With GLLB-SC, we obtain for M'-YTaO4 (space group P2/c) (+1% biaxial strain in the (010) plane) a calculated band gap of 6.68 eV. In experiments on YTaO4 (P2/c), the optical gap is 5.1 eV (at an unstated temperature, from absorption and luminescence, on a powder).
Calculations on a sheet of Zr2HfSnTe8 (+1.6% biaxial strain in its plane) with GGA-PBEsol yield a calculated band gap of 0.00 eV.
With GW (G₀W₀@PBE), we obtain for tetragonal hafnium oxide a calculated band gap of 6.34 eV. In experiments on HfO2 (phase not stated), the band gap is 5.8 eV (approximate).
With RPBE, we obtain for Cs2AgSbI6 (space group P4/mmm) (+3.6% biaxial strain in the (100) plane, other dimensions held) a calculated band gap of 0.00 eV.
Calculations on zinc-blende ZnSe (space group F-43m) with GGA-PBE yield a calculated band gap of 1.29 eV. In the lab, it shows a band gap of 2.67 eV (cubic, 300 K).
Calculations on NbMoAl6 (space group P-6m2) with DFT-LDA yield a calculated band gap of 0.00 eV.
Calculations on CsRbPtCl$_{6}$ (space group F$\bar{4}$3m) (under an applied pressure of 4.5 GPa) with HSE06@PBE yield a calculated band gap of 2.93 eV.
Calculations on MgZnO$_{2}$ (space group Cmmm) (ε$_{biax}$ = +1.6% in the (001) plane) with HSE06@PBE yield a calculated band gap of 3.64 eV. In the lab, Mg0.5Zn0.5O (alloy) shows a band gap of 4.5 eV (film, metastable solid solution).
With mBJ, we obtain for KScHf$_{2}$O$_{6}$ (space group Amm2) a calculated band gap of 4.78 eV.
With revPBE+D3, we obtain for Mg$_{3}$ZnO$_{4}$ (space group Pm$\bar{3}$m) a calculated band gap of 2.21 eV.
Calculations on TiMo2N3 (space group P-6m2) with BLYP yield a calculated band gap of 0.00 eV.
Calculations on HfPtS$_{4}$ (space group P2/m) with DFT-LDA yield a calculated band gap of 0.57 eV.
With GGA-PBEsol, we obtain for PbSb2O6-type CaSb2O6 (space group P-31m) a calculated band gap of 2.81 eV. Experimentally, CaSb2O6 (P-31m) has a band gap of 3.6 eV (layered structure).
Calculations on Zn$_{3}$NCl$_{3}$ (space group Pm$\bar{3}$m) with GGA-PBEsol yield a calculated band gap of 0.00 eV.
Calculations on a freestanding sheet of WMoSe$_{4}$ (under an in-plane biaxial strain of -1.6%) with GGA-PBE yield a calculated band gap of 1.47 eV.
With GGA-PBEsol, we obtain for Pb$_{2}$ZrHfO$_{6}$ (space group R3m) a calculated band gap of 2.97 eV.